DFT results

Calculations on S1 Si1 Zr1 (P4/nmm, #129) (+1% equibiaxial strain in (001)) with DFT-r2SCAN yield a strain energy Es of 3.038 meV/atom and a mean biaxial stress (tension positive) of 2.800 GPa.
With DFT-PBEsol, we obtain for Al3 N4 Y1 (Cm, #8) a static dielectric constant κ of 10.8.
With PBEsol+D3(BJ), we obtain for Al1 B1 P1 Sb1 (R3m, #160) a cell volume per atom of 19.1 Å^3/atom.
When Tm (P63/mmc) is measured, the saturation moment per atom is 7.14 μB. With WC, we obtain for Tm (P6_3/mmc, #194) a net magnetic moment μ of 1.06 Bohr magnetons per atom.
Calculations on ordered SnS0.75Te1.25 (Pm, #6) with DFT-r2SCAN yield an electronic density of states near the Fermi level (within about 0.4 eV) of 0.236 states/eV per atom.
Calculations on ordered TiSi0.5Ge0.5 (Pmmm, #47) (-1.5% equibiaxial strain in (001)) with DFT-PBE yield an electronic density of states near the Fermi level (within about 0.2 eV) of 0.590 states/eV per atom.
Calculations on Ni1 W3 (Fm-3m, #225) with EAM (force field) (remark: without LO-TO splitting) yield a maximum zone-center phonon frequency (no LO-TO splitting) of 208 cm⁻¹.
Calculations on K1 Lu1 O6 Sn2 (P4/mmm, #123) with DFT-PBEsol yield a formation enthalpy of -2.10 eV atom⁻¹.
Calculations on Al1 Bi2 O6 Sc1 (R3, #146) with MACE-MPA-0 (machine-learned potential) (remark: doubtful: it relaxed to a cell whose proportions differ from the given one's by over 8%) yield a lowest optical phonon frequency at Γ (imaginary shown as negative) of 91.40 cm⁻¹.
With DFT-PBEsol, we obtain for Mo2GaC MAX phase (P6_3/mmc, #194) (-1.2% equibiaxial strain in (11-20)) an electronic density of states near the Fermi level (within about 0.2 eV) of 0.547 states/eV per atom, a strain energy Es of 4.476 meV/atom and a mean biaxial stress (tension positive) of -4.546 GPa.
Calculations on ordered Ga0.5Al0.5P (P3m1, #156) (pressurized to 1 GPa) with PBE+D3(BJ) (remark: without LO-TO splitting) yield a maximum zone-center phonon frequency (no LO-TO splitting) of 452 cm⁻¹.
With EAM (force field), we obtain for Fe3 Ni2 (P4/mmm, #123) (remark: doubtful: it relaxed to a cell whose proportions differ from the given one's by over 8%) a cell volume per atom of 10.6 Å^3/atom.
With DFT-PBEsol, we obtain for Mo2 Ta2 W1 (C2/m, #12) (+1% equibiaxial strain in (001)) a longest Mo–neighbour distance in the first coordination sphere of 2.781 Å and a lattice strain Δd/d0 of the (001) planes of -1.081 %.
With DFT-PBEsol, we obtain for Sb2POCl (P4/nmm) an electronic density of states near the Fermi level (within about 0.2 eV) of 0.186 states/eV per atom.
Calculations on Ag1 Cu2 Pt1 (R-3m, #166) with DFT-PBEsol yield a basal-plane ρλ of 7.496 10⁻¹⁶ Ω m² and a ρ0λ along c of 11.57 10⁻¹⁶ Ω m².
With MACE-MPA-0 (machine-learned potential), we obtain for B6 Mg2 Ti1 (C2/m, #12) a lowest optical phonon frequency at Γ (imaginary shown as negative) of 208.1 cm⁻¹.
Calculations on wurtzite Si0.5Ge0.5 (P6_3mc, #186) with DFT-r2SCAN yield a calculated Eg (direct) of 0.770 eV.
In the lab, unstrained In2O3 (bixbyite, Ia-3) shows a band gap of 2.9 eV (direct). Calculations on corundum-type In2O3 (R-3c) (-2% biaxial strain in the (0001) plane) with HSE06@PBE yield a calculated Eg (direct) of 2.797 eV.
With DFT (LDA), we obtain for ordered AlP0.75As0.25 (Amm2, #38) ((001) in-plane biaxial strain of -3.6%, no out-of-plane cell relaxation) a strain energy Es of 35.21 meV/atom and a mean biaxial stress (tension positive) of -8.032 GPa.
With PET-OMAD-S (machine-learned potential), we obtain for MgZnO2 (P3m1) (-0.8% uniaxial strain along [11-20]) a strain energy Es of 0.287 meV/atom and a uniaxial stress (+ tensile, − compressive) of -0.956 GPa.
With DFT-PBE, we obtain for Al1 P1 (P6_3mc, #186) (pressurized to 10 GPa) a cell volume per atom of 18.9 Å^3/atom.
When GaAs (F-43m) is measured, the band gap is 1.43 eV (zincblende). Calculations on zinc-blende GaAs (F-43m) with DFT-PBE (remark: doubtful: the gap is so narrow that the bands may be crossed or inverted) yield a calculated electronic band gap of 0.14 eV.
Calculations on B7 In1 N8 (Cmm2, #35) with rev-vdW-DF2 yield a conduction-band effective mass of 0.75 m₀.
In the lab, GeO2 (P42/mnm) shows a volume of 9.23 Å³/atom (diffraction). Calculations on GeO2 (P6422) with rev-vdW-DF2 yield a cell volume per atom of 16.7 Å^3/atom.